Q: What does r²SCAN+D3(BJ) give for orthorhombic CdHgO₂ (space group Pmma) (1/1 superlattice)?
A: The D(E) averaged from about 0.4 eV below to about 0.4 eV above EF is 0.149 states/eV per atom.

Task: estimate the HSE result for DyCo2BC (space group I4mm).
Answer: D(E) averaged from about 0.4 eV below to about 0.4 eV above EF 0.244 states/eV per atom, spin polarization near EF 20.60 % and maximum local spin moment 5.088 Bohr magnetons

Q: What does MACE-MPA-0 (machine-learned potential) give for monoclinic Hg₂SnGeAs₂P₂ (space group C2) (1/1 superlattice)?
A: The Voigt–Reuss–Hill shear modulus is 12.91 GPa, the Young's modulus (Voigt–Reuss–Hill average) is 35.95 GPa, the highest zone-center phonon frequency of the computed cell is 301.1 cm^-1, the νH is 0.392, the vL (polycrystal) is 3.365 km s⁻¹ and the transverse elastic wave velocity in the polycrystal is 1.420 km s⁻¹.

Task: estimate the GGA-PBEsol result for hexagonal PdNi₃ (space group P6₃/mmc).
Answer: net magnetic moment μ 0.57 μB/atom
In the lab, Ni0.75Pd0.25 (alloy, Fm-3m) shows a saturation moment per atom of 0.59 μB.

Q: What does GGA-PBEsol give for CeS2 (space group Fm-3m)?
A: The atomic volume is 22.5 Å^3/atom.
Experiment gives CeS2 (Pnma) a volume of 22.42 Å³/atom (diffraction).

Q: What does HSE give for tetragonal Pt₂AuZn (space group P4/mmm)?
A: The D(E) averaged from about 0.4 eV below to about 0.4 eV above EF is 0.494 states/eV per atom, the Voigt–Reuss–Hill shear modulus is 56.66 GPa, the Young's modulus (Voigt–Reuss–Hill average) is 154.9 GPa, the elastic constant C11 is 236.7 GPa, the elastic constant C12 is 174.0 GPa and the elastic constant C13 is 169.6 GPa.

Q: What does r²SCAN give for V2Pd (space group P4/nmm)?
A: The D(E) averaged from about 0.4 eV below to about 0.4 eV above EF is 0.893 states/eV per atom.

Task: estimate the HISS+SOC result for monoclinic CuAuS₂F₂ (space group P2/m) (1/1 superlattice).
Answer: computed band gap Eg 0.00 eV

Q: What does WC give for tetragonal Fe₂PtPdSiGe (space group P4mm) (1/1 superlattice)?
A: The atomic volume is 13.3 Å^3/atom.

Task: estimate the MACE-MPA-0 (machine-learned potential) result for trigonal CoNiIr₄Si₄ (space group P3̄m1) (2/2 superlattice).
Answer: formation enthalpy -0.53 eV atom⁻¹

Q: What does GGA-PBEsol give for orthorhombic Fe₂Ni₅Pd₅ (space group Pmmm) (1/1 superlattice)?
A: The formation enthalpy is -0.03 eV atom⁻¹.

Q: What does HSEsol+SOC give for rhombohedral ScNbN₂ (space group R3m)?
A: The computed band gap Eg is 0.54 eV.

Task: estimate the MS2 result for orthorhombic AgAu (space group Pbcm) (2/2 superlattice).
Answer: D(E) averaged from about 0.4 eV below to about 0.4 eV above EF 0.294 states/eV per atom

Q: What does r²SCAN give for rhombohedral NaLiPbGeCl₆ (space group R3)?
A: The atomic volume is 26.9 Å^3/atom.

Task: estimate the PET-OMat-S (machine-learned potential) result for orthorhombic CoCuPtAl₂ (space group Pmm2) (1/1 superlattice).
Answer: bulk modulus K 148 GPa

Task: estimate the GGA-PBEsol result for orthorhombic Au₂Ga (space group Pnma).
Answer: formation enthalpy -0.15 eV atom⁻¹

Q: What does MACE-MPA-0 (machine-learned potential) give for rock salt indium arsenide?
A: The atomic volume is 23.4 Å^3/atom.
In the lab, InAs (F-43m) shows a volume of 27.79 Å³/atom (diffraction).

Q: What does r²SCAN give for trigonal SrMgNi₂Si₂ (space group P3̄m1)?
A: The atomic volume is 17.5 Å^3/atom.

Task: estimate the r²SCAN result for orthorhombic CdSnSe (space group Cmme).
Answer: mass per unit volume 6.534 g cm⁻³, average nearest-neighbor distance ⟨dNN⟩ 2.867 Å, a 5.917 Å, unit-cell parameter b 6.022 Å, c-axis lattice parameter 8.847 Å and average distance from Cd to its 8 nearest neighbors 3.176 Å

Task: estimate the r²SCAN result for monoclinic Lu₂NiIrAl₄ (space group C2/m) (2/2 superlattice).
Answer: average distance from Ni to its 9 nearest neighbors 2.625 Å and average distance from Ir to its 9 nearest neighbors 2.668 Å

Task: estimate the GGA-PBEsol result for monoclinic AgPtCu₂ (space group P2/m) (3/3 superlattice).
Answer: D(E) averaged from about 0.4 eV below to about 0.4 eV above EF 0.355 states/eV per atom

Q: What does LDA give for tetragonal FeCo₂Ir₂ZnGa₂ (space group P4/mmm) (2/2 superlattice)?
A: The elastic constant C13 is 198.3 GPa, the elastic constant C33 is 342.4 GPa, the elastic constant C44 is 132.7 GPa, the maximum local spin moment is 2.771 Bohr magnetons, the atomic orbital magnetic moment (most magnetic element) is 0.062 Bohr magnetons and the νH is 0.317.

Task: estimate the PET-OMAD-S (machine-learned potential) result for MgYCuAsP (space group P3m1) (2 + 2 superlattice).
Answer: Voigt–Reuss–Hill shear modulus 41.57 GPa, Young's modulus (Voigt–Reuss–Hill average) 105.7 GPa, elastic constant C11 149.1 GPa, elastic constant C12 49.31 GPa, elastic constant C13 48.17 GPa and elastic constant C33 109.4 GPa

Q: What does r²SCAN+D3(BJ)-ATM give for MgAlY6C2 (space group P4/mmm) (2 + 2 superlattice)?
A: The atomic volume is 23.9 Å^3/atom.

Task: estimate the PBEsol+DMFT result for orthorhombic Fe₄CoIr₇ (space group Cmmm) (remark: not the ground state).
Answer: largest persistent d-electron local moment in the paramagnet 1.194 Bohr magnetons, largest instantaneous d-shell magnetic moment 2.155 Bohr magnetons and quasiparticle mass renormalisation 1.900

Task: estimate the PET-OMat-S (machine-learned potential) result for hexagonal TiMoMgC (space group P6₃mc).
Answer: atomic volume 14.8 Å^3/atom

Task: estimate the HSE result for monoclinic Ta₂Pd₅Ir₅ (space group P2/c) (2/2 superlattice).
Answer: formation enthalpy -0.43 eV atom⁻¹

Task: estimate the BEEF-vdW result for rhombohedral NaSbSe₂ (space group R3̄m).
Answer: atomic volume 26.7 Å^3/atom

Q: What does PET-OMat-S (machine-learned potential) give for tetragonal Mg₄S₂SeTe (space group P4̄m2)?
A: The bulk modulus K is 45 GPa.

Task: estimate the G0W0+BSE result for YTaO4 (space group Cmc21).
Answer: exciton binding energy (lowest direct state) 0.589 eV, energy of the first bright exciton 5.226 eV and BSE refractive index at 589 nm 2.163

Q: What does BEEF-vdW give for orthorhombic TiNbPt₂Si₂ (space group Pmc2₁) (1/1 superlattice) (remark: doubtful: the average over energy may be far from the value at the Fermi level itself, and can even change the other way)?
A: The D(E) averaged from about 0.4 eV below to about 0.4 eV above EF is 0.552 states/eV per atom.

Task: estimate the r²SCAN result for trigonal Ni₃Pd₃Cd₂ (space group P3̄m1) (2/2 superlattice).
Answer: formation enthalpy -0.07 eV atom⁻¹